DFT results

Experimentally, Tl3AgTe2 (P21/c) has a formation enthalpy of -147.3 kJ/mol (298 K, EMF). With r²SCAN+rVV10, we obtain for Tl$_3$AgTe$_2$ (space group P2$_1$/c) a formation energy of -0.29 eV/atom.
Calculations on Ti2Mo3 (space group R-3m) with r²SCAN yield a volume of 15.8 Å³/atom.
With r²SCAN's bands fitted to HSE06's (with spin-orbit coupling), we obtain for CuGaSeS (space group Cc) (temperature: 600, bands: hse06, carriers: electrons, doping: 19) a band gap of the bands used, in HSE06 with spin-orbit coupling of 1.72 eV.
Calculations on Hg$_3$Te$_2$Se (space group Imm2) (temperature: 300) with Boltzmann equation in PET-MAD, on a structure that the potential relaxed and DFT didn't (remark: without scattering by electrons; metallic, and in good metals electrons carry most of the heat; the lattice part leaves out scattering by electrons, so may be too high) yield a lattice thermal conductivity along b at 300 K by the Boltzmann equation in a learned potential of 0.84 W/(m K) and a lattice thermal conductivity along c at 300 K by the Boltzmann equation in a learned potential of 0.83 W/(m K).